Q: What does HSE06 give for the (100) surface of NbAuAl in I4mm (8.9 Å film)?
A: The DOS within ~0.2 eV of EF is 0.247 states/eV per atom.

Task: estimate the GAM result for a Sn atom occupying a Si lattice site in Sc3SiTe2 in #12 (1 of 6 replaced).
Answer: DOS within ~0.4 eV of EF 0.416 states/eV per atom

Task: estimate the WC result for a Cd atom occupying a Zn lattice site (site 2 of 3) in intermetallic Ca6Zn5Ga in #12 (1 of 15 replaced) (remark: doubtful: it includes the strain energy of another functional's geometry).
Answer: ΔE_sub -0.42 eV

Q: What does HSE06 give for Cu3ZnF8 in Cm?
A: The highest spin moment of any atom is 0.875 μB.

Q: What does MACE-MPA-0 (machine-learned potential) give for Hg8Se3STe4 in #5?
A: The average volume per atom is 33.5 Å^3/atom.

Experimentally, Ca3Al2O6 (Pm-3m) has a volume of 13.43 Å³/atom (diffraction).
Task: estimate the r2SCAN+D4 result for calcium aluminum oxide (Ca3Al2O6) in #139.
Answer: average volume per atom 11.4 Å^3/atom

Task: estimate the N12 result for a neutral Li interstitial defect in niobium vanadium iodide (NbVI6) in #162 (calculated in a cell of 24 atoms) (remark: doubtful: the moment doesn't fit the electron count, so bands are partly filled on this k-mesh).
Answer: total spin moment ms of the cell 9.51 μB and highest spin moment of any atom 2.130 μB

Task: estimate the HSE03 result for a neutral Pt vacancy (site 2 of 4) in Hf2Pt9Sb in P4/mmm (24-atom cell).
Answer: DOS within ~0.4 eV of EF 0.310 states/eV per atom

Task: estimate the PET-OMat-S (machine-learned potential) result for intermetallic RhPd6Pt2 in #71.
Answer: incompressibility 182 GPa

Task: estimate the HSE06 result for MgTiIrAl in F-43m.
Answer: theoretical E_gap 1.65 eV

Q: What does PBEsol give for potassium copper phosphide (K4CuP2) in #166?
A: The average volume per atom is 32.3 Å^3/atom.

Task: estimate the HISS result for the (11-20) surface of In2Al3P3Sb2 in R3m (4.2 Å film).
Answer: theoretical E_gap 2.50 eV